Simulation summary

the Pt-Cu compound Pt2Cu3 (No. 166) ((11-20) plane strained biaxially by -1%) was studied in PBE, where its mean atomic volume equals 13.5 Å³ per atom. ordered Ga0.5Al0.5N (No. 8) was studied in LDA, where its mean atomic volume equals 10.7 Å³ per atom. the ruthenium cobalt nickel silicide RuCo2Ni2Si10 (No. 107) (at 12 GPa) was studied in PBE, where its mean atomic volume equals 12.6 Å³ per atom. Within PBE+D3(BJ), AlBNP (No. 187) is found to have a mean atomic volume of 15.0 Å³ per atom. Within PBE, ScKSTe (No. 160) (+0.75% uniaxial deformation along [11-20]) is found to have a mean atomic volume of 27.9 Å³ per atom. Within LDA, α-germanium telluride (at 3 GPa) is found to have a mean atomic volume of 25.1 Å³ per atom. Experimentally, GeTe (Fm-3m) at ambient pressure has a volume of 27.27 Å³/atom (diffraction). Within PBE, Ge3Si2C3 (P3m1) is found to have a mean atomic volume of 14.1 Å³ per atom. C14 Fe2Ti ((11-20) plane strained biaxially by -2%) was studied in MACE-MPA-0 (machine-learned potential), where its mean atomic volume equals 12.6 Å³ per atom. When unstrained Fe2Ti (P63/mmc) is measured, the volume is 12.89 Å³/atom (diffraction). Within PET-OMat-S (machine-learned potential), the cadmium zinc sulfide CdZn5S6 (No. 156) is found to have a mean atomic volume of 21.1 Å³ per atom. Within PBE, the iron indium boride Fe21In2B6 (No. 225) is found to have a mean atomic volume of 10.7 Å³ per atom. the beryllium mercury zinc telluride BeHgZn2Te4 (No. 25) (29% unlike-species pairs, Pmm2 ordering) was studied in PBEsol, where its mean atomic volume equals 27.9 Å³ per atom. Y2O3 (R-3c) was studied in PBE, where its mean atomic volume equals 14.8 Å³ per atom. Experiment gives Y2O3 (Ia-3) a volume of 14.87 Å³/atom (diffraction). hexagonal Rb3Sb (P63/mmc) was studied in CHGNet 0.3.0 (machine-learned potential), where its mean atomic volume equals 50.2 Å³ per atom. Within PBE, LuTaO4 (lutetium tantalate) (No. 115) is found to have a mean atomic volume of 11.4 Å³ per atom. Experiment gives LuTaO4 (P2/c) a volume of 11.92 Å³/atom (diffraction). Cd2SO (No. 123) ((110) plane strained biaxially by -0.5%) was studied in PBE, where its mean atomic volume equals 17.2 Å³ per atom. Within PBEsol, ordered AlAs0.5Sb0.5 (No. 25) is found to have a mean atomic volume of 25.9 Å³ per atom.